LAK gives Si<sub>2</sub>CGe (P3m1, No. 156) ([0001] axis strained uniaxially by -1.2%) a mean atomic volume of 15.5 Å3/atom.
SevenNet-l3i5 (machine-learned potential) gives Ta<sub>2</sub>NbVO<sub>10</sub> (Pm, No. 6) a mean atomic volume of 13.9 Å3/atom.
Experiment gives RbF (Fm-3m) a volume of 22.43 Å³/atom (diffraction). r²SCAN gives RbF (F-43m, No. 216) a mean atomic volume of 29.9 Å3/atom.
PET-MAD-S 1.6+D3(BJ) (machine-learned potential) gives Ca<sub>2</sub>SrSnF<sub>8</sub> (P4mm, No. 99) a mean atomic volume of 14.8 Å3/atom.
PBE predicts that LiLa<sub>2</sub>ZnIn<sub>2</sub> (P-6m2, No. 187) has a mean atomic volume of 26.4 Å3/atom.
Experiment gives InTe (Fm-3m) a volume of 29.22 Å³/atom (diffraction). r²SCAN predicts that InTe (I4/mcm, No. 140) has a mean atomic volume of 33.3 Å3/atom.
PBEsol gives Cd<sub>2</sub>Sn<sub>4</sub>S<sub>3</sub>Se<sub>3</sub> (P2/m, No. 10) (under biaxial strain of +3% in the (100) plane) a mean atomic volume of 24.5 Å3/atom.
MACE-MPA-0 (machine-learned potential) gives Ta<sub>3</sub>Al<sub>3</sub>C<sub>5</sub> (P6<sub>3</sub>/mmc, No. 194) (at 5 GPa) a mean atomic volume of 11.0 Å3/atom.
LDA gives MgN<sub>2</sub> (I4/mmm, No. 139) a mean atomic volume of 9.5 Å3/atom.
PBEsol gives ordered Ga<sub>0.75</sub>Al<sub>0.25</sub>P (Amm2, No. 38) (under biaxial strain of -1.5% in the (001) plane) a mean atomic volume of 19.9 Å3/atom.
PBE gives samarium nickel arsenide (SmNi4As12) (Im-3) a mean atomic volume of 18.1 Å3/atom.
rigid-ion Morse (force field) gives ordered Ge<sub>0.25</sub>Si<sub>0.75</sub>O<sub>2</sub> (C2, No. 5) (under biaxial strain of -1% in the (001) plane) a mean atomic volume of 14.1 Å3/atom.
PET-OMat-S+D3(BJ) (machine-learned potential) gives MgZnHf<sub>2</sub>O<sub>6</sub> (R3, No. 146) (under biaxial strain of -0.5% in the (11-20) plane) a mean atomic volume of 11.4 Å3/atom.
As measured, CdTe (F-43m) has a volume of 34.01 Å³/atom (diffraction). MACE-MPA-0 (machine-learned potential) gives cinnabar-type CdTe a mean atomic volume of 32.2 Å3/atom.
When InN (P63mc) is measured, the volume is 15.39 Å³/atom (diffraction). LDA gives rock-salt InN (Fm-3m, No. 225) (starting from the halite prototype) a mean atomic volume of 12.4 Å3/atom.
r²SCAN gives In5GaNAs5 (P3m1) a mean atomic volume of 25.7 Å3/atom.
PBE predicts that NiCo<sub>2</sub>Sn<sub>2</sub> (P3m1, No. 156) has a mean atomic volume of 15.8 Å3/atom.
PET-MAD-S 1.6 (machine-learned potential) predicts that Ti<sub>3</sub>AlC<sub>2</sub> MAX phase (under biaxial strain of +0.5% in the (0001) plane) has a mean atomic volume of 12.9 Å3/atom.
MACE-MPA-0 (machine-learned potential) gives Hf<sub>5</sub>C<sub>2</sub>N<sub>3</sub> (I4/mmm, No. 139) a mean atomic volume of 12.0 Å3/atom.
Experimentally, HfO2 (P21/c) has a volume of 11.53 Å³/atom (diffraction). SevenNet-l3i5+D3(BJ) (machine-learned potential) predicts that monoclinic HfO2 (P21/c) has a mean atomic volume of 11.5 Å3/atom.
PET-OMat-S (machine-learned potential) gives Hf<sub>2</sub>NbNiSi<sub>4</sub> (Pm, No. 6) a mean atomic volume of 16.0 Å3/atom.
Experimentally, unstrained BaCl2 (Fm-3m) has a volume of 32.95 Å³/atom (diffraction). PBE gives cubic BaCl<sub>2</sub> (Fm-3m, No. 225) ([001] axis strained uniaxially by +0.75%) a mean atomic volume of 33.5 Å3/atom.
PET-OMat-S (machine-learned potential) predicts that Ti<sub>2</sub>Co<sub>3</sub>Al<sub>3</sub> (P-4m2, No. 115) has a mean atomic volume of 13.3 Å3/atom.
CHGNet 0.3.0 (machine-learned potential) predicts that Na2CrFeF6 (C2/m) (-1% biaxial strain in the (001) plane) has a mean atomic volume of 12.3 Å3/atom.
PBE predicts that Sc7InN8 (C2/m) (+1.5% uniaxial strain along [010]) has a mean atomic volume of 11.8 Å3/atom.
rev-vdW-DF2 gives Si6C5Ge (P3m1) a mean atomic volume of 12.3 Å3/atom.
In experiments on unstrained NaScF4 (P31), the volume is 12.50 Å³/atom (293 K, diffraction). PBEsol gives NaScF<sub>4</sub> (P-6, No. 174) (under biaxial strain of +2% in the (11-20) plane) a mean atomic volume of 10.8 Å3/atom.
PET-OMat-S (machine-learned potential) predicts that WS<sub>3</sub> (P6/mmm, No. 191) (at 4 GPa) has a mean atomic volume of 26.3 Å3/atom.
PBE predicts that Mg<sub>3</sub>Hg<sub>2</sub>ZnSe<sub>6</sub> (P3m1, No. 156) has a mean atomic volume of 27.6 Å3/atom.
In experiments on VC (Fm-3m), the volume is 9.14 Å³/atom (diffraction). GFN1-xTB (tight binding) gives VC (P6<sub>3</sub>/mmc, No. 194) (B4-type starting model) a mean atomic volume of 10.2 Å3/atom.
As measured, unstrained Ag3Sb (Pmm2) has a volume of 18.93 Å³/atom (diffraction). AM05 predicts that Ag<sub>3</sub>Sb (P-6m2, No. 187) (under biaxial strain of +2% in the (0001) plane) has a mean atomic volume of 19.6 Å3/atom.
In experiments on unstrained SiO2 (P3221), the volume is 12.54 Å³/atom (diffraction). MACE-MPA-0 (machine-learned potential) predicts that SiO<sub>2</sub> (I4/mmm, No. 139) (under biaxial strain of +1.5% in the (001) plane) has a mean atomic volume of 18.1 Å3/atom.